{"compound": "trigonal MoWAs2Br2", "space_group": "P3m1", "system": "-2% biaxial strain in the (0001) plane", "method": "r2SCAN+D3(BJ)", "volume [Å³ per atom]": 20}
{"compound": "MgLaAgSn2", "space_group": "I-4m2", "method": "PBEsol", "formation energy from the elements [eV per atom]": -0.5}
{"compound": "C38H22", "space_group": "P21/c", "system": "at 0.5 GPa", "method": "r2SCAN+D3(BJ)", "remark": "without LO-TO splitting", "highest optical phonon frequency at Γ [cm-1]": 3222}
{"compound": "zircon-type scandium orthovanadate", "method": "HSE06", "theoretical Eg^dir [eV]": 4.232, "expt.": "optical gap 3.49 eV (77 K, lowest band of the luminescence excitation spectrum)"}
{"compound": "triclinic PtS2Cl6", "space_group": "P-1", "system": "at 2 GPa", "method": "B3PW91", "theoretical E_gap [eV]": 3.4}
{"compound": "MgPbSe2", "space_group": "P4/mmm", "method": "SevenNet-0 (machine-learned potential)", "G_Hill [GPa]": 29.34, "isotropic Young's modulus in the Voigt–Reuss–Hill (VRH) scheme [GPa]": 75.59, "elastic modulus C11 [GPa]": 93.61, "elastic modulus C12 [GPa]": 55.11, "elastic modulus C13 [GPa]": 26.36, "elastic modulus C33 [GPa]": 132.7}
{"compound": "Sr2Nb2O7", "space_group": "C2/m", "method": "PBEsol", "remark": "doubtful", "hole effective mass mh* harmonically averaged over directions [m₀]": 1.762}
{"compound": "cubic FeNi", "space_group": "Pm-3m", "method": "PBEsol", "formation energy from the elements [eV per atom]": 0.1}